Simulation summary

Within PBEsol, O4Si3 in Pbam, orthorhombic is found to have an electronic DOS in a window of about ±0.4 eV centered on the Fermi energy of 0.086 states/eV per atom. Within r2SCAN+D3(BJ), PtZnSi4N4 in P42/mcm is found to have a volume per atom of 28.3 Å³ per atom. Al2GaN3 in Imm2, orthorhombic was studied in r²SCAN, where its mass density equals 4.272 g cm⁻³, its avg. NN distance rNN equals 1.897 Å, its lattice parameter a equals 3.121 Å, its unit-cell parameter b equals 9.361 Å, its unit-cell parameter c equals 4.409 Å and its mean distance d_avg of the 4 nearest atoms from the Ga site equals 1.951 Å. Within SG4, Cd2Hg2ZnSe5 in Cm (+1.5% biaxial strain in the (001) plane) is found to have a volume per atom of 27.5 Å³ per atom. Within r²SCAN, Mo2PtAg in Pmm2 is found to have a ρ(300 K) of 22.3 μΩ cm. Within SevenNet-0 (machine-learned potential), Co2GeSn2 in P-3m1, trigonal (constrained to the Co2Al2Ge lattice) is found to have a wavenumber of the lowest-lying optical phonon at the Brillouin zone centre (negative if imaginary) of 107.0 cm⁻¹. SnGe3S3Te in Pm was studied in LDA, where its hole effective mass (harmonic mean over directions) equals 0.763 m0. Within PBEsol, CdS4Zn3 in R3m, rhombohedral (P = 3 GPa) is found to have a calculated energy band gap of 1.62 eV. As measured, Cd0.25Zn0.75S (alloy, P63mc) has a band gap of 3.2 eV (film, optical absorption). CuGaIrRh in F-43m, cubic was studied in HSE06, where its formation energy equals -0.37 eV/atom. Within HSEsol, Se8Sn3Ti in P2/m, monoclinic (uniaxial [100] strain of +2.4%) is found to have an electronic DOS in a window of about ±0.4 eV centered on the Fermi energy of 0.162 states/eV per atom. Within LDA, CdMg3S4 in P-43m, cubic (-2.25% uniaxial deformation along [001], cell otherwise fixed) is found to have an E_strain of 2.758 meV/atom and a uniaxial tensile stress (negative in compression) of -1.729 GPa. alpha-O5V2 in Pmmn, orthorhombic was studied in PET-OMAD-S (machine-learned potential), where its volume per atom equals 12.9 Å³ per atom. In the lab, it shows a volume of 12.65 Å³/atom (diffraction). AlAuTe2 in I-42d, tetragonal was studied in optB86b-vdW (remark: without LO-TO splitting), where its highest-frequency Γ mode without LO–TO splitting equals 304 cm⁻¹. Br12Cs3Pb4Rb in Pm, monoclinic was studied in r2SCAN-L (remark: doubtful: it includes the strain energy of another functional's geometry), where its formation energy equals -1.57 eV/atom. Within optB88-vdW, GaIr3Lu2 in R-3m, rhombohedral is found to have an electronic DOS in a window of about ±0.2 eV centered on the Fermi energy of 0.544 states/eV per atom. Within rMS-RPBEl, AuNbPd in Cmme, orthorhombic (remark: doubtful: it includes the strain energy of another functional's geometry) is found to have a formation energy of -0.16 eV/atom. Within rev-vdW-DF2, Pt2Al3 in I4/mmm is found to have a formation energy of -0.82 eV/atom. In experiments on Pt2Al3 (P-3m1), the formation enthalpy is -475 kJ/mol (quoted from the de Boer and Pretorius compilations). BiIn in P4/nmm, tetragonal (+0.75% [100]/[001] shear strain) was studied in PET-OMat-S (machine-learned potential), where its wavenumber of the lowest-lying optical phonon at the Brillouin zone centre (negative if imaginary) equals 31.28 cm⁻¹. Within BLYP, AlCa2O6Ta in Fm-3m, cubic is found to have a hole effective mass (harmonic mean over directions) of 1.163 m0. Ca2CdO3 in Immm, orthorhombic was studied in HSE06, where its formation energy equals -2.39 eV/atom. HfSn2S3Se3 in P3m1 was studied in rVV10, where its formation energy equals -0.75 eV/atom. ClFILa in R3m, rhombohedral was studied in rVV10 (remark: without LO-TO splitting), where its highest-frequency Γ mode without LO–TO splitting equals 299 cm⁻¹. Within r²SCAN, MgGeP2 in P-4m2 (-1.5% uniaxial strain along [100]) (remark: without LO-TO splitting) is found to have a highest-frequency Γ mode without LO–TO splitting of 397 cm⁻¹. Within PET-OMAD-S (machine-learned potential), HgSeTeZn in P3m1, trigonal ((001)-plane biaxial strain: -1.5%) is found to have a volume per atom of 27.8 Å³ per atom. Mg4S2SeTe in Amm2, orthorhombic was studied in DSH, where its calculated minimum direct band gap equals 3.319 eV. Sc2Pd3Sn2 in R3m was studied in OFR2, where its formation energy equals -0.86 eV/atom. Within r²SCAN, AsBiGa4In2P3Sb in C2, monoclinic is found to have a volume per atom of 25.6 Å³ per atom. Within MN12-SX, OSb2Sr4 in I4mm, tetragonal (uniaxial [001] strain of +1%) is found to have a calculated energy band gap of 1.67 eV. Within PBEsol, GaGePt in F-43m, cubic is found to have a second-order elastic constant C44 of 29.72 GPa, a directionally averaged bare plasma frequency of 6.739 eV, a ρ0λ averaged over transport directions of 10.89 10⁻¹⁶ Ω m², a Hill-averaged Poisson ratio of 0.410, a speed of sound (longitudinal, polycrystalline) of 3.937 km s⁻¹ and a S-wave velocity of the polycrystalline material of 1.538 km s⁻¹. bixbyite In2O3 (biaxially strained by +3% in the (111) plane, cell otherwise fixed) was studied in PBEsol (remark: without LO-TO splitting), where its highest-frequency Γ mode without LO–TO splitting equals 557 cm⁻¹. As measured, unstrained In2O3 (cubic bixbyite, Ia-3) has a highest zone-centre phonon of 628 cm⁻¹ (powder, 300 K, Raman scattering). CuPS3 in P4_2/mnm, tetragonal (uniaxial [001] strain of +2.4%) was studied in PBEsol, where its volume per atom equals 20.4 Å³ per atom. BrH4ILiNaO2 in Pm, monoclinic (P = 4 GPa) was studied in LDA, where its calculated energy band gap equals 4.05 eV.